DFT results

MoW3S6Se2 [Cm] | GFN1-xTB (tight binding) | calculated minimum direct energy gap 1.868 eV
W2S3Se, sheet, +3% biaxial strain in its plane | DFT (PBE) | calculated band gap Eg 1.13 eV
Hf3O8Zr [#1], (001)-plane biaxial strain: +0.5% | MACE-MPA-0 (machine-learned potential) | cell volume per atom 11.5 Å3/atom
Ta2AsP [Imm2], -0.8% biaxial strain in the (100) plane | MACE-MPA-0 (machine-learned potential) | energy relative to the unstrained structure 2.457 meV per atom | ⟨σ∥⟩ (tension positive) -3.028 GPa
AsInPd5 [#123] | PW91 | density of states N(E) averaged over approximately EF ± 0.2 eV 0.182 states/eV per atom
Ir2NbO8Ru [#35] | SevenNet-l3i5 (machine-learned potential) | Voigt–Reuss–Hill shear modulus 70.64 GPa | polycrystalline Young's modulus (Hill) 191.9 GPa
Ge5PbSi4 [#119] | revTPSS | density of states N(E) averaged over approximately EF ± 0.2 eV 0.061 states/eV per atom
inverse spinel magnesium gallium oxide [#74], uniaxial strain ∥ [001]: +2.25% | DFT (PBE) | calculated band gap Eg 2.57 eV
CrInO3 [#161], (11-20)-plane biaxial strain: -2% | DFT (PBE) | maximum local spin moment 2.693 μ_B | energy relative to the unstrained structure 8.122 meV per atom | ⟨σ∥⟩ (tension positive) -5.679 GPa [experiment: unstrained CrInO3 (Pnma): ordered moment 2.5 μB (for Cr, 1.5 K, neutron powder diffraction)]
C2GaNb [#186], (11-20)-plane biaxial strain: +3% | DFT (PBEsol) | frequency of the lowest Γ-point optical mode (negative values denote imaginary frequencies) 78.75 1/cm
Ge2Pd4Si3 [#38] | r²SCAN+rVV10 | density of states N(E) averaged over approximately EF ± 0.2 eV 0.332 states/eV per atom
S4TaW [#187], ε_biax = +2% in the (0001) plane, all other strains zero | PBE+D3(BJ) | density of states N(E) averaged over approximately EF ± 0.2 eV 0.398 states/eV per atom | energy relative to the unstrained structure 11.96 meV per atom | ⟨σ∥⟩ (tension positive) 5.282 GPa
CoNiO2 [#166], (0001)-plane biaxial strain: -2.4% | SevenNet-l3i5 (machine-learned potential) (remark: doubtful: it relaxed to a cell whose proportions differ from the given one's by over 8%) | cell volume per atom 9.6 Å3/atom
Al2Mo3Nb3 [#155] | rSCAN | density of states N(E) averaged over approximately EF ± 0.2 eV 0.903 states/eV per atom
litharge (plumbous oxide), (001)-plane biaxial strain: +0.75% | rev-vdW-DF2 | (001) out-of-plane strain -1.202 %
SSeZr [#74] | PET-OMat-S (machine-learned potential) | cell volume per atom 25.2 Å3/atom